Computed values

| Formula | Symmetry | System | Functional | Remark | Result | expt. |
|---|---|---|---|---|---|---|
| tetragonal Ag$_{6}$InSn | P4/mmm, tetragonal | (001) in-plane biaxial strain of +3% | DFT-LDA | - | average DOS within approximately ±0.2 eV of the Fermi level 0.272 states/eV per atom; average in-plane stress (σ$_{xx}$ + σ$_{yy}$)/2 (tensile > 0) 0.957 GPa | - |
| orthorhombic ScNbSi$_{2}$ | Pmc2$_{1}$, orthorhombic | (001) in-plane biaxial strain of -0.5% | DFT (PBE) | - | largest Si–ligand distance in the first coordination shell 2.850 Å; out-of-plane strain normal to (001) 0.442 % | - |
| trigonal GaAl$_{2}$PAs$_{2}$ | P3m1, trigonal | - | GFN1-xTB (tight binding) | - | average volume per atom 22.1 Å³/atom | - |
| W3MoSe7Te | Cm | - | rVV10 | - | average volume per atom 22.1 Å³/atom | - |
| 3C-SiC | F$\bar{4}$3m, cubic | at 2.5 GPa | DFT-LDA | - | average volume per atom 10.0 Å³/atom | SiC (F-43m) at ambient pressure: volume = 10.35 Å³/atom (diffraction) |
| hexagonal AgAl | P$\bar{6}$m2, hexagonal | under uniaxial strain of +1.6% in the [0001] direction | SevenNet-0 (machine-learned potential) | - | lowest ω$_{opt}$(Γ) (< 0 if imaginary) 103.7 cm-1 | - |
| FeS | - | 2D sheet | DFT (PBEsol) | - | average DOS within approximately ±0.2 eV of the Fermi level 0.500 states/eV per atom | - |
| tetragonal In$_{2}$PAs | P$\bar{4}$m2, tetragonal | (110) in-plane biaxial strain of +1.6% | GFN1-xTB (tight binding) | without LO-TO splitting | highest Γ-point phonon frequency 322 cm-1 | - |
| AgCu2 | P-3m1 | - | LAK | - | average DOS within approximately ±0.2 eV of the Fermi level 0.271 states/eV per atom; Fermi-surface average of v$_{F}$ 12.00 10⁵ m/s | - |
| tetragonal Mo$_{6}$PtAl | P$\bar{4}$m2, tetragonal | under uniaxial strain of +3% in the [100] direction | DFT (PBE) | - | average DOS within approximately ±0.4 eV of the Fermi level 0.756 states/eV per atom | - |
| rhombohedral Ag$_{2}$HfWS$_{6}$ | R3, rhombohedral | - | rev-vdW-DF2 | doubtful: it includes the strain energy of another functional's geometry | heat of formation -0.69 eV atom⁻¹ | - |
| Bi2S3 | - | sheet, +1% biaxial strain in its plane | PBE0@PBE | - | computed lowest direct bandgap 2.661 eV | - |
| tetragonal Hf$_{2}$TiMoN$_{4}$ | P4mm, tetragonal | - | DFT (PBE) | - | average DOS within approximately ±0.2 eV of the Fermi level 0.493 states/eV per atom | - |
| rhombohedral Mn$_{2}$Co$_{4}$GaGe | R$\bar{3}$m, rhombohedral | - | DFT (PBEsol) | - | density ρ 9.025 g/cc; mean distance to the closest neighbouring atom 2.428 Å; lattice constant a 3.989 Å; c lattice constant 19.54 Å; average Ge-site bond length (8 nearest neighbors) 2.431 Å | - |
| tetragonal SnGeSi$_{14}$ | P$\bar{4}$2m, tetragonal | - | GFN1-xTB (tight binding) | - | average volume per atom 22.6 Å³/atom | - |
| Mn3Pd3AsP2 | P-6 | - | PET-OMat-S (machine-learned potential) | - | lowest ω$_{opt}$(Γ) (< 0 if imaginary) 53.77 cm-1 | - |
| orthorhombic CoAgMgSb | Pmn2$_{1}$, orthorhombic | - | DFT (PBE) | - | heat of formation 0.04 eV atom⁻¹ | - |
| In3P2As | Imm2 | - | GFN1-xTB (tight binding) | - | Hill shear modulus 21.25 GPa; polycrystalline Young's modulus (Hill) 57.23 GPa | - |
| hexagonal GaY$_{5}$N$_{6}$ | P$\bar{6}$m2, hexagonal | - | PW91 | - | effective mass of electrons 0.36 m0 | - |
| chalcopyrite ZnGeP2 | I-42d | +1.5% uniaxial strain along [001] | HSE06@PBE | - | computed lowest direct bandgap 2.162 eV | unstrained ZnGeP2 (I-42d): smallest direct gap = 2.34 eV (300 K, reflectance spectra) |
| cubic Ba$_{2}$SrIrO$_{6}$ | Fm$\bar{3}$m, cubic | under uniaxial strain of -2% in the [001] direction | DFT (PBEsol) | not the ground state | average volume per atom 15.3 Å³/atom | unstrained Ba2SrIrO6 (R-3m): volume = 15.63 Å³/atom (298 K, diffraction) |
| orthorhombic NbWV$_{2}$O$_{8}$ | Cmm2, orthorhombic | - | DFT (PBE) | doubtful: it includes the strain energy of another functional's geometry | heat of formation -2.36 eV atom⁻¹ | - |
| trigonal Bi$_{2}$TeSe | P3m1, trigonal | - | MACE-MPA-0+D3(BJ) (machine-learned potential) | - | single-crystal elastic constant C44 26.61 GPa | - |
| trigonal In$_{4}$Se$_{3}$S | P3m1, trigonal | (0001) in-plane biaxial strain of -0.75% | HSE06@PBE | - | computed band-gap energy 1.26 eV | - |